First-principles data

Task: estimate the r2SCAN+U+rVV10 result for sanguite (CuKCl₃) (space group P2₁/c, No. 14).
Answer: volume 24.3 Å³/atom
When it is measured, the volume is 24.06 Å³/atom (diffraction).

Task: estimate the r²SCAN result for MgNa₃F₆ (space group R-3, No. 148).
Answer: volume 13.4 Å³/atom

Task: estimate the r²SCAN result for Sn₃YLa₄ (space group I4/mcm, No. 140).
Answer: volume 31.9 Å³/atom

Q: What does r2SCAN+rVV10 give for C₁₂H₁₄I₂N₂Zn (space group C2/c, No. 15)?
A: The volume is 11.7 Å³/atom.

Task: estimate the r²SCAN result for AlZnRh₄Sc₂ (space group P4/mmm, No. 123).
Answer: volume 14.8 Å³/atom

Q: What does r²SCAN give for CuZr₂Y (space group P4mm, No. 99)?
A: The volume is 22.4 Å³/atom.

Q: What does r2SCAN+rVV10 give for ZrGaTlBr₆ (space group P-31c, No. 163)?
A: The volume is 34.7 Å³/atom.

Q: What does r²SCAN give for Ag₂Pd₈Rh (space group C2/m, No. 12)?
A: The volume is 15.3 Å³/atom.

Task: estimate the r²SCAN result for Sn₃Y (space group Cmcm, No. 63).
Answer: volume 26.8 Å³/atom

Q: What does r²SCAN give for AuSc₂As (space group Cmcm, No. 63)?
A: The volume is 20.6 Å³/atom.

Q: What does r2SCAN+U give for BiFe2InO6 (space group R3)?
A: The volume is 11.9 Å³/atom.

Task: estimate the r²SCAN result for Sn₃Rh₂NiSc₂La (space group Amm2, No. 38).
Answer: volume 19.8 Å³/atom

Task: estimate the r²SCAN result for Al₂NbTi (space group P4/mmm, No. 123).
Answer: volume 16.3 Å³/atom

Task: estimate the r²SCAN result for Hf2Nb4C3S3 (space group C2/c).
Answer: volume 14.2 Å³/atom

Q: What does r²SCAN give for RuWNbTa (space group F-43m, No. 216)?
A: The volume is 16.2 Å³/atom.

Q: What does r2SCAN+rVV10 give for CaHAt (space group P4/nmm, No. 129)?
A: The volume is 24.9 Å³/atom.

Q: What does r²SCAN give for Ag₅Sc₄Y (space group P4/mmm, No. 123)?
A: The volume is 20.7 Å³/atom.

Q: What does r2SCAN+U give for MnLaSrO₄ (space group Cmcm, No. 63)?
A: The volume is 13.5 Å³/atom.

Task: estimate the r²SCAN result for SnNbLa (space group P4/nmm, No. 129).
Answer: volume 26.8 Å³/atom

Q: What does r2SCAN+rVV10 give for UHgSr₂S₅ (space group Cmc2₁, No. 36)?
A: The volume is 24.6 Å³/atom.

Q: What does r²SCAN give for CoYCa (space group Cmcm, No. 63)?
A: The volume is 28.4 Å³/atom.

Q: What does r²SCAN give for Ti₅Cu₂S₁₀ (space group P-1, No. 2)?
A: The volume is 17.4 Å³/atom.

Task: estimate the r²SCAN result for RuAlBiO₆ (space group P4₂nm, No. 102).
Answer: volume 11.1 Å³/atom

Q: What does r2SCAN+U give for SnPtNiO₆ (space group P4₂nm, No. 102)?
A: The volume is 11.0 Å³/atom.

Task: estimate the r²SCAN result for ZnCu₆Sc₂ (space group P-3m1, No. 164).
Answer: volume 14.3 Å³/atom

Task: estimate the r2SCAN+rVV10 result for AgTe₂ (space group Pa-3, No. 205).
Answer: volume 28.1 Å³/atom

Task: estimate the r²SCAN result for TlLi₅O₄ (space group P4₂/nmc, No. 137).
Answer: volume 10.2 Å³/atom
In the lab, it shows a volume of 10.34 Å³/atom (diffraction).

Q: What does r2SCAN+rVV10 give for Sn₃PuLi₂Se₆ (space group C2/m, No. 12)?
A: The volume is 24.9 Å³/atom.

Q: What does r2SCAN+rVV10 give for C13H13NO6 (space group P-1)?
A: The volume is 9.2 Å³/atom.

Q: What does r2SCAN+U give for PuY₂Rb₃O₆ (space group C2/m, No. 12)?
A: The volume is 17.6 Å³/atom.

Q: What does r²SCAN give for CsRb2VO4 (space group Pmn21)?
A: The volume is 23.2 Å³/atom.

Task: estimate the r²SCAN result for Ca2TiGeO6 (space group P4/mmm).
Answer: volume 10.9 Å³/atom